{"formula": "cubic manganese chromite", "sg": "Fd3̄m", "xc": "r2SCAN+U", "formation enthalpy [eV per atom]": -2.34}
{"formula": "monoclinic Be₃CdSe₄", "sg": "P2₁", "xc": "r2SCAN+rVV10", "crystallographic density Dx [g/cm³]": 4.88, "atomization energy per atom [eV per atom]": 3.84}
{"formula": "orthorhombic Cs₂H₃N", "sg": "Pnna", "xc": "HSE", "formation enthalpy [eV per atom]": -0.26}
{"formula": "hexagonal Th₂CsAs₂P", "sg": "P6₃mc", "xc": "HSE06 with spin-orbit coupling", "offset of the lowest direct bandgap above the fundamental bandgap (HSE06 hybrid functional with spin–orbit interaction) [eV]": 0.13, "HSE06 band gap reduction due to spin-orbit coupling [eV]": 0.12}
{"formula": "triclinic Mg₃Gd₄CaLi₄Si₄O₁₆F₈", "sg": "P1", "xc": "r²SCAN", "crystallographic density Dx [g/cm³]": 4.75, "energy relative to competing phases [meV/atom]": 21, "atomization energy per atom [eV per atom]": 5.95}
{"formula": "monoclinic molybdenum trioxide", "sg": "P2₁", "xc": "r²SCAN", "net magnetic moment μ [μ_B/atom]": 0.00}
{"formula": "LiRu2Cu", "sg": "P-3m1", "xc": "r2SCAN+rVV10", "elastic shear modulus [GPa]": 42, "elastic modulus [GPa]": 115}
{"formula": "orthorhombic Sn₂Ni₁₂WTe₂", "sg": "Amm2", "xc": "GGA-PBEsol", "crystallographic density Dx [g/cm³]": 9.71, "energy relative to competing phases [meV/atom]": 22, "density of states at the Fermi energy [per eV per atom]": 0.71}
{"formula": "orthorhombic PtMg₄F₁₂", "sg": "P2₁2₁2", "xc": "HSE", "theoretical band-gap energy [eV]": 4.56}
{"formula": "monoclinic Cu₃NiSr₃", "sg": "C2/m", "xc": "r²SCAN", "bulk modulus B0 [GPa]": 33}
{"formula": "KInSe2", "sg": "I4/mcm", "xc": "r2SCAN+rVV10", "crystallographic density Dx [g/cm³]": 4.64, "energy relative to competing phases [meV/atom]": -85, "atomization energy per atom [eV per atom]": 3.34}
{"formula": "NiAs-type PtSb", "sg": "P63/mmc", "xc": "r2SCAN-L", "net magnetic moment μ [μ_B/atom]": 0.00}
{"formula": "CuMgGa2Si3BN8", "sg": "Pc", "xc": "HSE", "mean atomic volume [Å³ per atom]": 9.7}
{"formula": "Ba2PbCeO6", "sg": "P21/c", "xc": "r²SCAN", "crystallographic density Dx [g/cm³]": 7.25, "energy relative to competing phases [meV/atom]": -11, "atomization energy per atom [eV per atom]": 5.49}
{"formula": "triclinic V₄SrO₁₀", "sg": "P1̄", "xc": "r2SCAN+U", "formation enthalpy [eV per atom]": -2.61}
{"formula": "tetragonal GaRbO₂", "sg": "I4̄2d", "xc": "an optimally tuned hybrid with spin-orbit coupling", "theoretical band-gap energy [eV]": 6.03}
{"formula": "rhombohedral WAl₂N₄", "sg": "R3̄", "xc": "r2SCAN+rVV10", "theoretical minimum direct band gap [eV]": 3.13}
{"formula": "trigonal CrLaTeO₆", "sg": "P3̄1c", "xc": "r²SCAN", "bulk modulus B0 [GPa]": 147}
{"formula": "monoclinic yttrium oxide", "sg": "C2/m", "xc": "r2SCAN+rVV10", "net magnetic moment μ [μ_B/atom]": 0.00}
{"formula": "Li2HfN2", "sg": "P-3m1", "case": "neutral N vacancy, N-rich", "xc": "r²SCAN", "defect formation enthalpy ΔHf [eV]": 4.79}
{"formula": "cubic cesium auride", "sg": "Fm3̄m", "lab value": "CsAu (Pm-3m): optical gap 2.6 eV (optical absorption)", "xc": "HSE", "theoretical minimum direct band gap [eV]": 2.37, "bandgap calculated with spin–orbit coupling (SOC) [eV]": 2.33}
{"formula": "monoclinic V₃Ca₅LiO₉", "sg": "C2/m", "xc": "HSE", "crystallographic density Dx [g/cm³]": 3.93, "energy relative to competing phases [meV/atom]": 62}
{"formula": "orthorhombic Si₂P₃H", "sg": "Cmc2₁", "xc": "r²SCAN", "mean atomic volume [Å³ per atom]": 18.1}
{"formula": "rhombohedral NiCa", "sg": "R3̄m", "xc": "r²SCAN", "remark": "the magnetic order is undecided", "net magnetic moment μ [μ_B/atom]": 0.06}